Computed values

At the GGA-PBEsol level, Ni4PtCoMn4 (P4/m) (+1% biaxial strain in the (001) plane) (remark: not the ground state) shows a density of electronic states g(E) within roughly 0.2 eV on either side of the Fermi level of 1.004 states/eV per atom, a degree of spin polarisation around EF of 31.40 %, a highest spin magnetic moment among all atomic sites of 3.022 μ_B, a strain energy of 1.661 meV/atom and a mean in-plane normal stress in the tension-positive convention of 2.055 GPa.

According to WC, NiPdMn2Sb2 (R3m) (+2% biaxial strain in the (0001) plane) has a density of electronic states g(E) within roughly 0.2 eV on either side of the Fermi level of 0.280 states/eV per atom, a degree of spin polarisation around EF of 74.72 % and a highest spin magnetic moment among all atomic sites of 3.719 μ_B.

According to r²SCAN+rVV10, hexagonal close-packed Lu (-0.75% uniaxial strain along [11-20]) has a density of electronic states g(E) within roughly 0.2 eV on either side of the Fermi level of 1.647 states/eV per atom and an average electron speed at the Fermi level of 3.039 10⁵ m/s.

At the GGA-PBEsol level, Mg6S4SeTe (Cm) shows an atomic volume of 25 A^3/atom.

At the HSE06+D3 level, CS2 (Cmce) (-2.4% biaxial strain in the (001) plane) (remark: doubtful: two programs disagree under rVV10) shows a lattice constant c of 9.939 Å. As measured, CS2 (Cmce) has a = 6.344, b = 5.524, c = 8.997 Å (single crystal, 143 K, single-crystal X-ray diffraction, on the paper's own axes).

At the MACE-MPA-0 (machine-learned potential) level, Cu3SbS4 (P-43m) shows a polycrystalline longitudinal elastic wave velocity vl of 4.391 km s⁻¹, a polycrystalline shear wave velocity of 2.005 km s⁻¹ and a θD^el of 248.1 K.

At the HSE06 hybrid DFT level, GaY3Se4S2 (P1) (+3.6% biaxial strain in the (001) plane, other dimensions held) shows a theoretical min. direct gap of 2.672 eV.

According to HSE06 hybrid DFT, ZnWSi2 (I-4m2) (remark: doubtful: it includes the strain energy of another functional's geometry) has a formation energy per atom of 0.4 eV/atom.

According to PBE0, Rb2GeBr3Cl2I (Cm) (Cm order with 50% unlike pairs) (remark: doubtful: it includes the strain energy of another functional's geometry) has a total energy with respect to the Cm configuration with 60% unlike-atom pairs of 1.458 meV/atom.

According to GGA-PBEsol, Al3Co2Fe3 (R3m) (at 3 GPa) has a ΔV/V0 of -1.432 %.

According to r2SCAN meta-GGA, PbVS3 (Cmc21) has a net spin moment of 0.2 μB per atom.

At the GGA-PBEsol level, Rh2MnYLa (Imm2) shows an atomic volume of 20 A^3/atom.

At the GGA-PBEsol level, cubic Al3Ti (+1.5% biaxial strain in the (001) plane) shows a theoretical band gap of 0.0 eV. In the lab, unstrained Al3Ti (phase not stated) shows a band gap of 0 eV (metallic, no gap).

According to OFR2, Ga2Mn3Si (Cmmm) (on the lattice of Mn3Al2Si) has a density of electronic states g(E) within roughly 0.2 eV on either side of the Fermi level of 0.474 states/eV per atom, a degree of spin polarisation around EF of -29.67 % and a highest spin magnetic moment among all atomic sites of 2.490 μ_B.

According to vdW-DF-C09, Mn3NbHf2 (R-3m) (remark: doubtful: it includes the strain energy of another functional's geometry) has a formation energy per atom of -0.1 eV/atom.

At the HSE06+D3(BJ) level, C14H8ClNO2 (P212121) (at 3 GPa) shows a theoretical band gap of 2.7 eV.

At the GGA-PBEsol level, AgBi2S3Cl (P21/m) (remark: doubtful) shows a directionally averaged hole effective mass (harmonic mean) of 0.499 m_0.

According to r2SCAN meta-GGA, Hg2PdK2Cl8 (C2/m) (-1.5% biaxial strain in the (100) plane) has a directionally averaged hole effective mass (harmonic mean) of 3.892 m_0, a strain energy of 1.583 meV/atom and a mean in-plane normal stress in the tension-positive convention of -0.477 GPa.

At the r²SCAN+rVV10 level, Al4CoNb2 (Cm) (spins alternating (110) planes) shows a density of electronic states g(E) within roughly 0.4 eV on either side of the Fermi level of 0.368 states/eV per atom and a highest spin magnetic moment among all atomic sites of 1.579 μ_B.

At the HSEsol level, GaNi2Fe (P4/mmm) (at 2.5 GPa) shows a net spin moment of 1.0 μB per atom. When GaNi2Fe (orthorhombic martensite) at ambient pressure is measured, the saturation moment per atom is 0.792 μB (5 K).

At the PET-OMat-S (machine-learned potential) level, Cu7Al (P2/m) shows a formation energy per atom of -0.1 eV/atom.

At the evGW0@r²SCAN level, Cs2SnBrCl3I2 (Fmm2) shows a theoretical band gap of 3.9 eV.

According to GGA-PBEsol, Ba2RuNbO6 (I4/mmm) has an atomic volume of 13 A^3/atom.

According to optB88-vdW, TiNb3S4Se4 (P3m1) has a net spin moment of 0.0 μB per atom.

At the r²SCAN+D3(BJ) level, CdLiI3 (C2/m) (-0.8% uniaxial strain along [100]) shows an atomic volume of 37 A^3/atom.

At the PBEsol+DMFT level, Y3PdIn5 (P-62m) (-1.5% uniaxial strain along [1-100]) shows a maximum dynamically screened moment of a d shell in the paramagnetic state of 0.012 μ_B, a largest instantaneous d-shell magnetic moment of 0.736 μ_B and a quasiparticle mass enhancement of 1.002.

At the MS-PBEl level, VTe2 (P63mc) shows a theoretical band gap of 0.0 eV.

At the HSE06 hybrid DFT level, HgZn7Se7Te (P3m1) shows a theoretical band gap of 1.1 eV.

According to GW (G0W0 from HSE06), CTe2 (Pbcn) (at 0.5 GPa) has a theoretical band gap of 1.7 eV.

At the HISS level, Sn8PdAgNi4 (C2/m) shows a density of electronic states g(E) within roughly 0.4 eV on either side of the Fermi level of 0.252 states/eV per atom.

According to mBJ, Ga2In3P2As3 (Cm) has a theoretical min. direct gap of 1.136 eV.

At the GGA-PBEsol level, Cu2DySi2 (I4/mmm) (-1% uniaxial strain along [001]) shows a net spin moment of 0.9 μB per atom.